formula & symmetry & case & theory & remark & cell volume per atom [Å^3/atom] & measured \\
\hline
SnCSi$_{6}$ & P$\bar{4}$2m, tetragonal & - & rSCAN & - & 18.7 & - \\
rock-salt HfC & Fm$\bar{3}$m, cubic & - & PBEsol & - & 12.2 & - \\
SbSeS & C2/m, monoclinic & at 1 GPa & PBE+D3(BJ) & - & 23.4 & - \\
CoRu$_{3}$ & R$\bar{3}$m, rhombohedral & - & PET-OMat-S (machine-learned potential) & - & 13.2 & - \\
Ge2HfZrO6 & P4mm & - & SevenNet-0 (machine-learned potential) & - & 14.2 & - \\
K2AgAlCl6 & Fm-3m & +1.6% biaxial strain in the (001) plane & PBE & - & 26.6 & - \\
half-Heusler FeVSb & - & - & WC & - & 15.9 & - \\
Pb$_{4}$S$_{2}$SeTe & Pm, monoclinic & +0.75% biaxial strain in the (100) plane & rev-vdW-DF2 & - & 29.9 & - \\
TiZnCdSe$_{4}$ & I$\bar{4}$, tetragonal & - & PET-OMAD-S (machine-learned potential) & - & 25.3 & - \\
Ga3AlO6 & Cm & -1.2% uniaxial strain along [010] & PET-OMAD-S (machine-learned potential) & - & 10.3 & - \\
GaN & Fmm2, orthorhombic & - & LDA & doubtful: it relaxed to a cell whose proportions differ from the given one's by over 8% & 12.4 & GaN (P63mc): volume 11.52 Å³/atom (diffraction) \\
Hf$_{2}$SrBaO$_{6}$ & P4/mmm, tetragonal & P4/mmm order with 33% unlike pairs & PET-OMat-S+D3(BJ) (machine-learned potential) & - & 14.3 & - \\
NbBa$_{2}$ScO$_{6}$ & P4/mmm, tetragonal & -1.6% biaxial strain in the (001) plane & r2SCAN & - & 13.8 & - \\
cubic perovskite NbSrO$_{3}$ & - & +2% uniaxial strain along [001] & PBE & - & 13.6 & unstrained NbSrO3 (Pnma): volume 13.07 Å³/atom (diffraction) \\
MoWS$_{3}$Se & Cm, monoclinic & - & SevenNet-0+D3(BJ) (machine-learned potential) & - & 17.8 & - \\
AlGaCu$_{2}$O$_{4}$ & P$\bar{3}$m1, trigonal & -1% uniaxial strain along [11-20] & SevenNet-0 (machine-learned potential) & - & 10.7 & - \\
TiTaSi4 & P21/m & - & SevenNet-l3i5 (machine-learned potential) & - & 14.8 & - \\
Ta3AlC2 & P63/mmc & -0.75% biaxial strain in the (10-10) plane & SevenNet-0 (machine-learned potential) & - & 13.3 & unstrained Ta3AlC2 (P63/mmc): volume 13.18 Å³/atom (293 K, diffraction) \\
K$_{2}$GeBr$_{6}$ & P4/mnc, tetragonal & - & PET-MAD-S 1.6 (machine-learned potential) & - & 30.9 & - \\
Ag5Pb2O6 & P-31m & -3.6% uniaxial strain along [0001] & r2SCAN & - & 15.2 & unstrained Ag5Pb2O6 (P-31m): volume 15.03 Å³/atom (diffraction) \\
AlYLa$_{2}$O$_{6}$ & P4/mmm, tetragonal & at 5 GPa & PET-OMat-S (machine-learned potential) & - & 13.2 & - \\
L12 ScIr3 & Pm-3m & - & PBE & - & 15.3 & - \\
Hg3ZnTe4 & P-4m2 & - & PBE & - & 34.7 & - \\
1T-NbS$_{2}$ & - & - & PBE+D3(BJ) & - & 18.3 & - \\
LuLaTa2O8 & P2 & - & MACE-MPA-0 (machine-learned potential) & - & 13.3 & - \\
PbTlI$_{3}$ & Pm$\bar{3}$m, cubic & - & PBE & - & 51.0 & PbTlI3 (Cmcm): volume 40.81 Å³/atom (diffraction) \\
Ti3Mo3CN5 & P3m1 & - & PBE & - & 9.9 & - \\
Pd$_{9}$Fe & P$\bar{6}$m2, hexagonal & - & EAM (force field) & - & 14.5 & - \\
AgNaCl$_{2}$ & P$\bar{3}$m1, trigonal & -1.5% biaxial strain in the (0001) plane & PET-MAD-S 1.6 (machine-learned potential) & - & 21.5 & - \\
MoMnBa$_{2}$O$_{6}$ & P4/mmm, tetragonal & - & MACE-MPA-0 (machine-learned potential) & - & 14.3 & MoMnBa2O6 (Fm-3m): volume 13.69 Å³/atom (diffraction) \\
Sn$_{2}$ZrSr$_{3}$O$_{9}$ & P$\bar{3}$m1, trigonal & - & rigid-ion Morse (force field) & - & 13.8 & - \\
B2 MgLi & - & at 6 GPa & PBE & - & 17.1 & - \\